Formula  Symmetry  System  Method  Remark  Result  experiment
NiAuIn  Imma, #74  +2% axial strain in the [010] direction  GGA-PBEsol  without LO-TO splitting  highest-frequency Γ mode without LO–TO splitting 251 1/cm  -
tribarium silicate (Ba₃SiO₅)  P-43m, #215  -  GGA-PBEsol  -  conduction-band effective mass 0.40 m₀  -
thiogallate-type cadmium aluminum sulfide  -  -  vdW-DF-cx  -  volume per atom 22.3 Å^3/atom  volume = 22.82 Å³/atom (diffraction)
dinickel germanide (Ni₂Ge)  P-62m, #189  -  r²SCAN  -  lattice parameter a 6.444 Å; unit-cell edge length c 2.932 Å; ρ_calc 8.976 g/cm3; mean nearest-neighbour (NN) spacing 2.362 Å  -
MgZrIrAl  F-43m, #216  -  vdW-DF3-opt1  -  volume per atom 16.4 Å^3/atom  -
Zr₂SiAsTe₂  P-4m2, #115  at the lattice parameters of Zr₂GeAsTe₂  r2SCAN+D3(BJ)  -  lowest zone-center optical phonon frequency (negative if imaginary) 94.63 1/cm  -
BeZn₂SSe₂  Imm2, #44  -  GGA-PBEsol  -  volume per atom 19.4 Å^3/atom  -
Ba₂Cu₂CoO₂S₂  I4/mmm, #139  pressurized to 3 GPa  LDA  -  DOS near EF (about ±0.2 eV) 0.418 states/eV per atom; spin polarisation near the Fermi level -52.43 %; largest on-site spin moment 1.520 μ_B  Ba2Cu2CoO2S2 (I4/mmm) at ambient pressure: ordered moment = 4.45 μB (for Co, powder neutron diffraction)
ordered RbTa₀.₅Nb₀.₅O₃  R3m, #160  -  HSE  -  calculated min. direct gap 3.446 eV  -
ScTi3  P63/mmc  -  r²SCAN  -  DOS near EF (about ±0.2 eV) 0.938 states/eV per atom  -
mercury difluoride (HgF₂)  Fm-3m, #225  -  GGA-PBEsol  -  heat of formation -1.41 eV atom⁻¹  formation enthalpy = -422.6 kJ/mol (cubic, 298 K)
MgRh₃B  P6₃/mmc, #194  -  TASK  -  DOS near EF (about ±0.2 eV) 0.733 states/eV per atom  -
tetragonal YNbO4  I41/a  -  HSE  -  calculated VBM–CBM gap 5.57 eV  YNbO4 (C2/c): optical gap = 4.3 eV (luminescence excitation spectrum)
Sc₂Co₃Ga  R-3m, #166  uniaxial [1-100] strain of +1%, laterally clamped  HSE  without LO-TO splitting  highest-frequency Γ mode without LO–TO splitting 359 1/cm  -
MgSnSSe  C2/m, #12  -  r²SCAN  -  highest Γ-point phonon frequency of the simulation cell 341.6 1/cm  -
MoRh₂Cu  I4/mmm, #139  -  GGA-PBEsol  -  lattice parameter a 3.833 Å; unit-cell edge length c 7.296 Å; ρ_calc 11.32 g/cm3; mean nearest-neighbour (NN) spacing 2.646 Å  -
magnesium hexafluorostannate (MgSnF₆)  P312, #149  -  r2SCAN+D3(BJ)  -  heat of formation -3.17 eV atom⁻¹  -
ordered KMg₀.₅Cd₀.₅As  P-4m2, #115  -  BEEF-vdW  -  G_VRH 16.90 GPa; isotropic Young's modulus in the Voigt–Reuss–Hill (VRH) scheme 41.82 GPa; elastic stiffness coefficient c11 61.06 GPa; elastic stiffness coefficient c12 10.22 GPa; elastic stiffness coefficient c13 14.60 GPa  -
Sr₂PdSn₃  Cm, #8  -  GGA-PBEsol  -  volume per atom 26.8 Å^3/atom  -
tetragonal yttrium oxide fluoride  P4/nmm, #129  -  HSE06+BSE  -  ground-state direct-exciton binding energy 1.267 eV; first bright exciton energy EX 5.933 eV; refractive index at 589 nm including excitonic effects 1.823  refractive index = 1.682 (tetragonal, at 589 nm, least principal value)
SrPbSb₂O₄Cl₂  Amm2, #38  -  r2SCAN+rVV10  -  conduction-band effective mass 0.60 m₀  -
TiSn₂  I4/mcm, #140  -  r²SCAN  -  heat of formation -0.19 eV atom⁻¹  -
Sc₃Cu₂Zn₃  P-62m, #189  at the lattice parameters of Sc₃Pd₂Zn₃  r2SCAN+SOC  -  DOS near EF (about ±0.2 eV) 0.819 states/eV per atom  -
Sn5Te  C2/m  -  SOGGA  -  DOS near EF (about ±0.2 eV) 0.491 states/eV per atom  -
Hf2PdSi2  Immm  -  vdW-DF2  without LO-TO splitting  highest-frequency Γ mode without LO–TO splitting 423 1/cm  -
MoPt₂Zn  P4/mmm, #123  -  LDA (VWN)  -  DOS near EF (about ±0.2 eV) 0.567 states/eV per atom; avg. Fermi velocity vF 4.605 10⁵ m/s  -
Zn2GeTe4  I-42m  -  r²SCAN  without LO-TO splitting  highest-frequency Γ mode without LO–TO splitting 224 1/cm  -
stannite-type Cu₂CdSiTe₄  -  -1% axial strain in the [100] direction  HSE  -  unit-cell edge length c 11.95 Å; ρ_calc 5.727 g/cm3; mean nearest-neighbour (NN) spacing 2.589 Å; min. Cu–1NN distance 2.594 Å; longest center-to-vertex distance in the Cu coordination polyhedron 2.595 Å; average strain perpendicular to the loading direction 0.375 %  unstrained Cu2CdSiTe4 (stannite, I-42m): density = 5.86 g/cm³ (300 K, X-ray); unstrained Cu2CdSiTe4 (tetragonal, I-42m): c = 11.771 Å
CoNiB₂  Amm2, #38  -  rMS-RPBEl  -  heat of formation -0.29 eV atom⁻¹  -
Na₂PbGeS₄  I-42m, #121  -  r2SCAN+rVV10+SOC  -  heat of formation -0.90 eV atom⁻¹  -
ordered PbSe₀.₈Te₀.₂  R-3m, #166  biaxial ε∥ = +2%, (0001) plane  HISS+SOC  doubtful: the gap is so narrow that the bands may be crossed or inverted  calculated VBM–CBM gap 0.07 eV  -
NbO₂At  Cmcm, #63  -  r2SCAN+D3(BJ)  -  volume per atom 19.8 Å^3/atom  -